DFT results

Bi8Se9 (R-3m)
functional: SevenNet-l3i5+D3(BJ) (machine-learned potential)
cell volume per atom: 28.9 Å^3/atom

ZrSiC2 (R3m)
functional: DFT (PBE)
remark: doubtful: the cell is unstable against strain in DFT
c11: 278.0 GPa
c12: 85.31 GPa
c13: 92.03 GPa
c33: 353.4 GPa
c44: -6.51 GPa

tungsten telluride (WTe2) (Pa-3)
functional: r²SCAN+rVV10+SOC
bulk modulus B: 109 GPa

TiSiO4 (P-3m1), under an applied pressure of 4 GPa
functional: DFT (r2SCAN)
volumetric change: -3.171 %

indium gallium phosphide (In3GaP4) (P-43m)
functional: PBE+D3
calculated min. direct gap: 0.585 eV
measured: In0.75Ga0.25P (P63mc): band gap = 1.6 eV (nanostructure, 10 K, photoluminescence assigned to band-to-band emission)

barium lead zirconium oxide (BaPbZr2O6) (Amm2), (100) in-plane biaxial strain of -2%
functional: PET-OMAD-S+D3(BJ) (machine-learned potential)
cell volume per atom: 13.8 Å^3/atom

As4NI (P3m1)
functional: rev-vdW-DF2
electronic density of states near the Fermi level (within about 0.4 eV): 0.325 states/eV per atom

magnesium tin niobium oxide (MgSnNb2O8) (Amm2)
functional: SevenNet-l3i5 (machine-learned potential)
remark: without LO-TO splitting
top zone-centre optical mode: 840 1/cm